First-principles data

crystal & symmetry & functional & remark & top zone-centre optical mode [cm⁻¹] & measured \\
\hline
tetragonal Nb2Hg2O7 & I41md & r²SCAN & without LO-TO splitting & 878 & - \\
orthorhombic TaCaO2N & P212121 & r2SCAN+rVV10 & without LO-TO splitting & 975 & - \\
tetragonal UO6S & P4122 & r²SCAN & without LO-TO splitting & 1221 & - \\
rhombohedral Na3SeO3F & R3m & r²SCAN & without LO-TO splitting & 771 & - \\
tetragonal Rb2GeBr2Cl2 & I4/mmm & r2SCAN+rVV10 & without LO-TO splitting & 206 & - \\
rhombohedral GeSb2Se4 & R-3m & r2SCAN+rVV10 & without LO-TO splitting & 210 & - \\
galena (PbS) & Fm-3m & r²SCAN & without LO-TO splitting & 41 & highest zone-centre phonon 65 cm⁻¹ (at 300 K) \\
monoclinic In2LiSe3I & Cm & r2SCAN+rVV10 & without LO-TO splitting & 345 & - \\
monoclinic MgCaP2O7 & C2 & r²SCAN & without LO-TO splitting & 1133 & - \\
wollastonite (CaSiO3) & P-1 & r²SCAN & without LO-TO splitting & 1070 & - \\
BaAc2Te4 & I-42d & r2SCAN+rVV10 & without LO-TO splitting & 125 & - \\
LiMgF3 & Pnma & r²SCAN & without LO-TO splitting & 526 & - \\
rhombohedral InScBi2O6 & R3 & r²SCAN & without LO-TO splitting & 645 & - \\
BaP2O5F2 & C2 & DFT-LDA & without LO-TO splitting & 1256 & - \\
normal spinel Al2MgO4 & - & r²SCAN & without LO-TO splitting & 769 & highest zone-centre phonon 782 cm⁻¹ (cubic spinel, single crystal, Raman spectroscopy) \\
hexagonal SnAgLa3S7 & P63 & r²SCAN & without LO-TO splitting & 390 & - \\